Computed values

crystal & space group & system & functional & remark & result & measured \\
\hline
Zr2TiN & P6_3/mmc & - & HSEsol & - & DOS near EF (about ±0.2 eV) 0.438 states/eV per atom & - \\
Y2InSn & Amm2 & - & N12-SX & - & DOS near EF (about ±0.2 eV) 0.508 states/eV per atom; mean Fermi speed 5.351 10⁵ m/s & - \\
Ca2SnO4 & Pbam & at 6 GPa & r2SCAN meta-GGA & - & V/N 12.5 A^3/atom & Ca2SnO4 (Pbam) at ambient pressure: volume 13.02 Å³/atom (diffraction) \\
K5CuSbAs & R3m & - & HSE06 hybrid DFT & - & lowest zone-center optical phonon frequency (negative if imaginary) 41.76 cm-1 & - \\
Ge3SnO8 & C2/m & - & PET-OMAD-S (machine-learned potential) & without LO-TO splitting & top zone-centre optical mode 785 cm-1 & - \\
In6As5N & P31m & - & r2SCAN meta-GGA & - & lowest zone-center optical phonon frequency (negative if imaginary) 46.23 cm-1 & - \\
RuNiGe & P4/nmm & - & AM05 & - & V/N 12.8 A^3/atom & - \\
Ti4Ag3Hg & I4/mmm & - & BEEF-vdW & - & V/N 17.9 A^3/atom & - \\
MoReS3Se & P3m1 & - & rVV10 & - & elastic stiffness constant C33 56.03 GPa; elastic stiffness constant C44 13.75 GPa; Poisson's ratio νH in the Hill approximation 0.255 & - \\
Cu2SiO3 & Cmc2_1 & +1.6% biaxial strain in the (100) plane, other dimensions held & rVV10 & - & calculated smallest direct gap 1.073 eV & - \\
Ti4Cu3Hg & I4/mmm & - & r2SCAN meta-GGA & - & V/N 15.1 A^3/atom & - \\
MgScNO & P4/mmm & - & RPA@r²SCAN & - & E_f -2.50 eV per atom & - \\